DFT results

NiHfB (space group Pnma, no. 62)
functional: r2SCAN
V/N: 11.9 A^3/atom

(001)-oriented AlInAs2 surface (space group P-4m2, no. 115)
functional: r2SCAN
surface energy: 0.77 J/m²

WO2 (space group P42/mnm)
functional: r2SCAN+U
E_f: -1.99 eV per atom
measured: WO2 (monoclinic, P21/c): formation enthalpy -589.5 kJ/mol (298 K)

VAgCs2S4 (space group Fddd, no. 70)
functional: r2SCAN
V/N: 31.6 A^3/atom
measured: volume 30.87 Å³/atom (diffraction)

Mo4KO6 (space group P4/mbm, no. 127)
functional: PBEsol
V/N: 12.0 A^3/atom

MoZn2Mg12CuTe16 (space group I-42m, no. 121)
functional: HSE06
computed bandgap: 1.07 eV

Al2Si2O7 (space group C2/m, no. 12)
functional: r2SCAN
shear elastic modulus: 76 GPa
modulus of elasticity in tension: 202 GPa

CoSc5Se5 (space group C2/m)
functional: PBEsol
E_f: -1.37 eV per atom